When Ni3Tl2S2 (space group R-3m) is calculated with DFT-PBEsol, the net magnetic moment μ is 0.0 μB per atom.
We ran HSEsol on AsCaK (space group No. 129) and found that its calculated electronic band gap is 2.1 eV.
We ran RPBE on Bi<sub>2</sub>Mg<sub>5</sub>Pb (space group No. 164) (compare: mixture) and found that its V<sub>0</sub> (RPBE) is 29.85 Å^3/atom and its RPBE formation energy is -0.128 eV/atom.
We ran r2SCAN+U+rVV10 on I<sub>5</sub>MnTi (space group No. 2) and found that its calculated electronic band gap is 1.6 eV.
When As<sub>2</sub>BeFeV<sub>2</sub> (space group No. 115) is calculated with r2SCAN+rVV10, the atomic volume is 13 Å^3/atom.
When In<sub>2</sub>NiS<sub>4</sub> (space group No. 74) is calculated with DFT-r2SCAN, the mass per unit volume is 4.72 g/cm3, the signed distance to the hull of all other phases (positive above) is -8 meV atom⁻¹ and the cohesive energy is 3.73 eV/atom. Experiment gives In2NiS4 (spinel, Fd-3m) a density of 4.794 g/cm³ (X-ray density).
We ran DFT-HSE06 on F<sub>2</sub>I<sub>2</sub>Sn (space group No. 146) and found that its calculated minimum direct band gap is 1.42 eV.
We ran DFT-r2SCAN on post-perovskite GeMgO<sub>3</sub> and found that its mass per unit volume is 5.29 g/cm3, its signed distance to the hull of all other phases (positive above) is 140 meV atom⁻¹ and its cohesive energy is 5.03 eV/atom. Experimentally, GeMgO3 (ilmenite, R-3) has a density of 4.97 g/cm³.
We ran r2SCAN+rVV10 on Hf<sub>2</sub>LaO<sub>6</sub>Rb (space group No. 26) and found that its mass per unit volume is 8.13 g/cm3, its signed distance to the hull of all other phases (positive above) is -41 meV atom⁻¹ and its cohesive energy is 7.15 eV/atom.
When Pd<sub>2</sub>Zr (space group No. 139) is calculated with DFT-r2SCAN, the atomic volume is 17 Å^3/atom.
When Co<sub>4</sub>Li<sub>3</sub>O<sub>8</sub> (space group No. 166) is calculated with r2SCAN+U, the maximum on-site magnetic moment is 1.01 Bohr magnetons, the net magnetization is 0.00 T and the energetic preference for ferromagnetism over the lowest-lying alternative ordering is -1 meV per magnetic atom.
We ran DFT-r2SCAN on C14 Be<sub>2</sub>W and found that its net magnetic moment μ is 0.0 μB per atom.
When F<sub>6</sub>RbTa (space group No. 63) is calculated with DFT-PBE, the mass per unit volume is 2.56 g/cm3, the signed distance to the hull of all other phases (positive above) is 15 meV atom⁻¹ and the cohesive energy is 5.26 eV/atom.
We ran DFT-r2SCAN on YFeSi (space group P4/nmm) (no spin) and found that its formation energy from the elements is -0.5 eV/atom.
We ran DFT-r2SCAN on MnSnSr (space group No. 129) and found that its mass per unit volume is 5.15 g/cm3, its signed distance to the hull of all other phases (positive above) is -13 meV atom⁻¹ and its cohesive energy is 3.30 eV/atom.
When GaH<sub>4</sub>Li (space group No. 31) is calculated with DFT-r2SCAN, the atomic volume is 11 Å^3/atom.
When Co2Rh4GaGe (space group R-3m) is calculated with DFT-PBE, the atomic volume is 13 Å^3/atom.
When CaLu<sub>2</sub>Te<sub>4</sub> (space group No. 12) is calculated with r2SCAN+rVV10, the mass per unit volume is 6.37 g/cm3 and the cohesive energy is 4.70 eV/atom. In the lab, CaLu2Te4 (rhombohedral) shows a density of 6.42 g/cm³.
When SbTi<sub>7</sub> (space group No. 229) is calculated with DFT-PBE, the calculated electronic band gap is 0.0 eV.
We ran r2SCAN+U on Cr2OF5 (space group C2) and found that its formation energy from the elements is -2.7 eV/atom.
We ran optB86b-vdW on CaF<sub>5</sub>Tl (space group No. 123) and found that its formation energy from the elements is -2.7 eV/atom.
We ran DFT-HSE06 on Br<sub>3</sub>Ca<sub>3</sub>P (space group No. 221) and found that its calculated electronic band gap is 2.5 eV.
We ran DFT-r2SCAN on Fe2Co3NiGe2 (space group Pn-3m) and found that its atomic volume is 12 Å^3/atom.
When MnNaO<sub>4</sub>V (space group No. 63) is calculated with r2SCAN+U, the mass per unit volume is 3.68 g/cm3.
When Br<sub>3</sub>MnRb (space group No. 221) (element: Mn) is calculated with r2SCAN+U+V (U and V by linear response), the fundamental gap from Hubbard-corrected r2SCAN (r2SCAN+U+V) is 3.58 eV.
We ran an optimally tuned hybrid (PBE-based, with a spin-orbit correction) on Sr4PbO5 (space group P21/m) and found that its min. direct gap minus E<sub>g</sub> (optimally tuned hybrid DFT) is 0.10 eV.
When CdAs2O6 (space group P-31m) is calculated with r2SCAN+rVV10, the compression modulus is 158 GPa.
We ran DFT-r2SCAN on Gd<sub>4</sub>PdTe<sub>4</sub> (space group No. 160) and found that its maximum on-site magnetic moment is 7.14 Bohr magnetons, its net magnetization is 0.00 T, its absolute spin polarisation at the Fermi level is 24 % and its energetic preference for ferromagnetism over the lowest-lying alternative ordering is -39 meV per magnetic atom.
We ran DFT-PBEsol on Ti2NiP2 (space group Pmc21) and found that its atomic volume is 14 Å^3/atom.
We ran HSEsol on Cl<sub>4</sub>Cu<sub>2</sub>Pd (space group No. 12) and found that its atomic volume is 21 Å^3/atom.
We ran PBEsol+DMFT at 600 K with J = 0.2 eV and a fixed double counting on CoTe (space group P63/mmc) (j: 0.2, double counting: fixed, kelvin: 600) and found that its magnetic-ion share of the DMFT DOS at the gap edge where that share is smaller (0 if gapless or if a wide band sets the gap) is 0.0 %.
We ran DFT-r2SCAN on O<sub>5</sub>V<sub>3</sub> (space group No. 63) and found that its maximum on-site magnetic moment is 1.33 Bohr magnetons, its net magnetization is 0.66 T, its absolute spin polarisation at the Fermi level is 100 % and its energetic preference for ferromagnetism over the lowest-lying alternative ordering is 22 meV per magnetic atom. Measurements on O5V3 (P2/c) find an ordered moment of 0.67 μB (for V, 1.5 K, neutron powder diffraction).